{"compound": "Rb2CuAuBr6 (rubidium copper gold bromide)", "space_group": "P21/c, no. 14", "method": "HSEsol", "volume [Å3/atom]": 32}
{"compound": "Na2PtS2 (sodium platinum sulfide)", "space_group": "Cmc21, no. 36", "method": "DFT-HSE06", "volume [Å3/atom]": 20}
{"compound": "Ca2NdMn6Si6 (calcium neodymium manganese silicide)", "space_group": "I4/mmm, no. 139", "method": "DFT-r2SCAN", "volume [Å3/atom]": 18}
{"compound": "YCo2As2 (yttrium cobalt arsenide)", "space_group": "I4/mmm, no. 139", "method": "DFT-PBE", "volume [Å3/atom]": 16}
{"compound": "NaBiTe2", "space_group": "R-3m", "method": "DFT-PBE", "volume [Å3/atom]": 34}
{"compound": "TcBr3 (technetium tribromide)", "space_group": "Pmmn, no. 59", "method": "r2SCAN+rVV10", "volume [Å3/atom]": 27, "expt.": "volume 26.39 Å³/atom (149 K, diffraction)"}
{"compound": "Li2Mn3N3 (lithium manganese nitride)", "space_group": "Pmmn, no. 59", "method": "DFT-r2SCAN", "volume [Å3/atom]": 12}
{"compound": "Na2LaIO6", "space_group": "R-3, no. 148", "method": "r2SCAN+rVV10", "volume [Å3/atom]": 14}